DFT results

- TiNa2Cs2Te4 (C222, #21): LDA volume 38 Å^3/atom
- Zr2SSeTe2 (P3m1), -0.5% uniaxial strain along [11-20]: r²SCAN+D3(BJ)-ATM volume 28 Å^3/atom
- GaInMn6C2 (Fm-3m, #225), uniaxial strain ε = -2% along [001]: PET-OMat-S (machine-learned potential) volume 11 Å^3/atom
- Bi2Sn3Se6 (P-31m, #162): PET-OMAD-S (machine-learned potential) volume 28 Å^3/atom
- AlCuRh2 (Fm-3m, #225): OFR2 volume 13 Å^3/atom
- ScLuCCl2 (P2/m, #10): SevenNet-l3i5+D3(BJ) (machine-learned potential) volume 19 Å^3/atom
- Cs2SrF4 (I4/mmm): PET-OMAD-S+D3(BJ) (machine-learned potential) volume 23 Å^3/atom
- Ti4IrCu3 (P4mm): r2SCAN volume 14 Å^3/atom
- LuTi2Ga4 (I4/mmm), +2.4% uniaxial strain along [001]: r2SCAN volume 17 Å^3/atom
- ZrAu2Al (Fm-3m): r²SCAN+rVV10 volume 18 Å^3/atom
- MgCd5S4Se2 (Pmm2, #25): WC volume 26 Å^3/atom
- Cu2AgAu (P4/mmm, #123): OFR2 volume 14 Å^3/atom
- In3AlN3P (Cm): Hartree-Fock volume 16 Å^3/atom
- Sn5S4Se (R-3m): PBEsol volume 24 Å^3/atom
- wolframite-type MoNiO4, under biaxial strain of +1% in the (010) plane: MACE-MPA-0 (machine-learned potential) (remark: not the ground state) volume 11 Å^3/atom
- Al2ZnHf3 (P4/mmm, #123): HSE06 volume 19 Å^3/atom
- Ga2In2Se3Te (Cm, #8): SevenNet-0+D3(BJ) (machine-learned potential) volume 28 Å^3/atom
- Al2AgB6 (P6/mmm, #191): TM volume 9 Å^3/atom
- Zn2ScNO2 (Cmc21): r²SCAN+rVV10 volume 12 Å^3/atom
- AlIn4P4As (Imm2, #44), under biaxial strain of +3% in the (010) plane: r²SCANh volume 26 Å^3/atom
- MoWHfTa (P4mm, #99): SCAN+rVV10 volume 17 Å^3/atom
- HCl (Cmc21, #36), at 1 gigapascals: PET-OMAD-S+D3(BJ) (machine-learned potential) volume 15 Å^3/atom [experimental value: HCl (Cmc21) at ambient pressure: volume = 19.77 Å³/atom (diffraction)]
- InTe (Pnnm, #58): PBEsol volume 29 Å^3/atom [experimental value: InTe (Fm-3m): volume = 29.22 Å³/atom (diffraction)]
- Al4Rh3Cu (Pmmm, #47): TM volume 13 Å^3/atom
- TlLiS (P3m1, #156): MACE-MPA-0 (machine-learned potential) volume 25 Å^3/atom
- ZrSe5 (Cmcm, #63): LDA volume 25 Å^3/atom
- InAl3SbAs3 (P3m1), +3% biaxial strain in the (10-10) plane: PBEsol volume 27 Å^3/atom
- anosovite-type Ta3N5, under biaxial strain of +2.25% in the (010) plane: PET-OMAD-S (machine-learned potential) volume 13 Å^3/atom [experimental value: unstrained Ta3N5 (Cmcm): volume = 12.73 Å³/atom (diffraction)]
- antifluorite Na2S (Fm-3m, #225): TPSS volume 24 Å^3/atom [experimental value: volume = 23.39 Å³/atom (diffraction)]
- Sr3V2O8 (R-3m), +3% biaxial strain in the (10-10) plane: PET-MAD-S 1.6 (machine-learned potential) volume 14 Å^3/atom [experimental value: unstrained Sr3V2O8 (R-3m): volume = 14.10 Å³/atom (diffraction)]
- Y3Au2In (P4/mmm), +2% biaxial strain in the (100) plane: PET-OMat-S (machine-learned potential) volume 25 Å^3/atom
- AlB3N3Sb (Cm, #8): PET-OMat-S (machine-learned potential) volume 13 Å^3/atom